First-principles data

CuNi₂Co₂ (space group R-3m) by DFT-PBEsol → lattice constant a 2.453 Å, lattice constant c 30.43 Å, density 9.388 g/cm³, mean distance to the nearest neighbour 2.433 Å, shortest distance between two atoms 2.428 Å
AlTiO₃ (space group R3c) by DFT-PBE (remark: doubtful: it includes the strain energy of another functional's geometry) → formation energy -2.8 eV/atom
M'-type TaYO₄, (010) face, thickness t = 5.4 Å by SevenNet-0+D3(BJ) (machine-learned potential) → surface energy 0.9 J/m2
MoNbS₂Se₂ (space group Pm), nanosheet, 1L by PBE+D3(BJ) → formation energy -0.8 eV/atom
orthorhombic PtSi (space group Pnma) by DFT-PBEsol → lattice constant a 5.572 Å, lattice constant b 3.609 Å, lattice constant c 5.922 Å, density 12.45 g/cm³, mean distance to the nearest neighbour 2.422 Å, mean distance from Si to its 8 nearest neighbours 2.603 Å; vs measured: a = 5.61, b = 3.6, c = 5.95 Å (powder, X-ray diffraction, on the paper's own axes), density 12.4 g/cm³ (300 K)
ThSiO₄ (space group I4₁/amd) by SevenNet-0 (machine-learned potential) → volume 14 Å³/atom; vs measured: volume 13.45 Å³/atom (diffraction)
face-centered cubic Au, (001) face, thickness t = 14.6 Å by DFT-PBE → surface energy 0.9 J/m2; vs measured: Au (Fm-3m): mean surface energy 1.41 J/m² (at melting point, in vacuum, zero creep)
Ga2PSb (space group R3m) by r2SCAN+D3(BJ)-ATM → density of states within about 0.2 eV of the Fermi level 0.015 states/eV per atom
GeSi5 (space group P-1), Sn substituting for Ge, 1 in 4 by HSE06@PBE → calculated widest gap near the Fermi level 1.060 eV, calculated gap between filled and empty levels 1.060 eV
AgMg₂ (space group I4/mmm), (001) face, thickness t = 5.0 Å by WC (remark: doubtful: it includes the strain energy of another functional's geometry) → surface energy 0.8 J/m2
BiSbTe₃ (space group C2/m) by MACE-MPA-0+D3(BJ) (machine-learned potential) → volume 33 Å³/atom
ordered Ge₀.₈Si₀.₂ (space group C2/m), (100) face, 11.4-Å-thick slab passivated with hydrogen by DFT (LDA) → ionization energy 4.7 eV
WTiN (space group P3m1) by DFT-PBEsol → lattice constant a 2.980 Å, lattice constant c 4.657 Å
Cd3Zn3S5Se (space group P3m1), neutral Cd vacancy (site 1 of 3), 36-atom cell, from the pure elements by PBEsol+D3(BJ) (remark: doubtful: it includes the strain energy of another functional's geometry) → formation energy 3.9 eV
W₂B (space group I4/mcm), neutral point defect Nᵢ, biaxially strained by -2% in the (001) plane, cell of 24 atoms by DFT-PBE → density of states within about 0.4 eV of the Fermi level 0.521 states/eV per atom
In2GaN2As (space group P3m1), (11-20) surface, 5.4 Å film by PBE+D3(BJ) → electron affinity 4.5 eV